DFT results

When a freestanding sheet of 2H-SnS2 (number of layers: 1) is calculated with B3LYP, the calculated smallest direct gap is 3.027 eV. When bulk SnS2 (P-3m1) is measured, the smallest direct gap is 2.88 eV (optical measurement).
When the (11-20) surface plane of Al2 In1 P3 (space group P3m1, no. 156) (film thickness 5.9 Å) is calculated with GGA-PBEsol, the calculated smallest direct gap is 0.579 eV.